{"formula": "SrMgZn2Si2", "sg": "P-3m1, No. 164", "xc": "HSE06", "frequency of the lowest Γ-point optical mode (negative values denote imaginary frequencies) [cm⁻¹]": 63.77}
{"formula": "MgGeBi2", "sg": "I-42d, No. 122", "xc": "HSE06", "calculated energy band gap [eV]": 0.00}
{"formula": "TiO2-II", "sg": "Pbcn", "case": "-1% biaxial strain in the (001) plane", "measured": "unstrained TiO2 (P42/mnm): volume = 10.40 Å³/atom (diffraction)", "xc": "GFN1-xTB (tight binding)", "average volume per atom [Å³ per atom]": 9.0}
{"formula": "W2Pt", "sg": "I4/mcm, No. 140", "xc": "N12", "remark": "without LO-TO splitting", "highest-frequency Γ mode without LO–TO splitting [cm⁻¹]": 277}
{"formula": "PdNi2AgSn2", "sg": "Cmmm", "case": "+2.4% biaxial strain in the (100) plane", "xc": "r2SCAN", "unit-cell edge length a [angstrom]": 5.344, "lattice parameter b [angstrom]": 9.513, "lattice constant c [angstrom]": 4.303, "crystal density [g cm⁻³]": 8.640, "mean nearest-neighbour (NN) spacing [angstrom]": 2.645, "shortest center-to-vertex distance in the Pd coordination polyhedron [angstrom]": 2.672}
{"formula": "Ni3Ge", "sg": "P63/mmc, No. 194", "case": "+2.4% strain along the [1-100] axis, no transverse cell relaxation", "xc": "PBEsol", "remark": "without LO-TO splitting", "highest-frequency Γ mode without LO–TO splitting [cm⁻¹]": 296}
{"formula": "NbFeAs", "sg": "F-43m, No. 216", "xc": "revTPSS", "harmonic average of the effective mass of holes over crystal directions [m₀]": 0.891}
{"formula": "Ca2Pd4SiGeAs2", "sg": "Amm2, No. 38", "xc": "r2SCAN-L", "calculated energy band gap [eV]": 0.00}
{"formula": "NiAs-type BaO", "sg": "P63/mmc, No. 194", "case": "+1% (10-10) biaxial strain", "measured": "unstrained BaO (NaCl type, Fm-3m): smallest direct gap = 3.98 eV (single crystal, 2 K, direct gap at X point)", "xc": "vdW-DF2", "calculated minimum direct band gap [eV]": 2.568}
{"formula": "V2PtS4Se2", "sg": "C2/m, No. 12", "xc": "r2SCAN+D3(BJ)", "frequency of the lowest Γ-point optical mode (negative values denote imaginary frequencies) [cm⁻¹]": 80.19}
{"formula": "FeCoSn4", "sg": "I422, No. 97", "xc": "PBEsol", "average volume per atom [Å³ per atom]": 17.9}
{"formula": "Cd4Zn3S6Se", "sg": "R3m, No. 160", "xc": "HSE06", "calculated energy band gap [eV]": 1.72}
{"formula": "W6RuCo", "sg": "Pm-3, No. 200", "xc": "PBEsol", "bulk elastic modulus [GPa]": 316}
{"formula": "Rb2Na2MgZn3As4", "sg": "Fmm2", "case": "at 3 GPa", "xc": "PBEsol", "remark": "without LO-TO splitting", "highest-frequency Γ mode without LO–TO splitting [cm⁻¹]": 312}
{"formula": "Ba2LaBiO6", "sg": "R-3", "measured": "Ba2LaBiO6 (C2/m): band gap = 1.6 eV (optical absorption)", "xc": "HSE06", "calculated minimum direct band gap [eV]": 3.987}
{"formula": "Mg2NiSi", "sg": "P63/mmc, No. 194", "xc": "r2SCAN+rVV10", "average volume per atom [Å³ per atom]": 15.5}
{"formula": "Hf5TiS6", "sg": "P-62m, No. 189", "xc": "PBEsol+DMFT", "maximum long-time d-shell magnetic moment in the paramagnetic phase [μB]": 0.074, "largest instantaneous d-shell magnetic moment [μB]": 1.576, "quasiparticle mass enhancement": 1.044}
{"formula": "HfPtSi", "sg": "F-43m, No. 216", "case": "under uniaxial strain of +1% in the [001] direction", "xc": "LDA", "strain energy [meV/atom]": 0.807, "applied uniaxial stress (σ > 0 for tension) [GPa]": 1.446}
{"formula": "Zr6Ti4MgAg", "sg": "I4/mmm, No. 139", "xc": "r2SCAN", "density of states N(E) averaged over approximately EF ± 0.4 eV [states/eV per atom]": 1.086}
{"formula": "Mg2SnGeO6", "sg": "R3, No. 146", "xc": "r2SCAN", "polycrystalline P-wave velocity [km/s]": 7.518, "speed of sound (shear waves, polycrystal) [km/s]": 4.245, "ΘD (elastic) [K]": 642.8}
{"formula": "Rb2HgBi", "sg": "Cmcm", "xc": "PBEsol", "density of states N(E) averaged over approximately EF ± 0.2 eV [states/eV per atom]": 0.590}
{"formula": "Cr2Ni5Pt", "sg": "I4/mmm, No. 139", "xc": "PBEsol", "polycrystalline P-wave velocity [km/s]": 6.007, "speed of sound (shear waves, polycrystal) [km/s]": 3.324, "ΘD (elastic) [K]": 489.9}
{"formula": "scheelite ErVO4", "xc": "HSE06", "net magnetization [Bohr magnetons per atom]": 0.50}
{"formula": "ZrS2", "sg": "P63mc, No. 186", "case": "under uniaxial strain of +2% in the [11-20] direction", "measured": "unstrained ZrS2 (phase not stated): band gap = 1.68 eV (indirect)", "xc": "r2SCAN+D3(BJ)", "calculated energy band gap [eV]": 1.29}